When MnSeO4 [Cmcm] is calculated with r2SCAN, the volume is 13.1 Å³/atom. Experiment gives MnSeO4 (Pnma) a volume of 13.39 Å³/atom (diffraction).
We ran rev-vdW-DF2 on Hg substituting for In (next to 1 As and 5 Sb) in In7As3Sb4 [C2/m] (1 in 21) and found that its density of states within about 0.4 eV of the Fermi level is 0.530 states/eV per atom.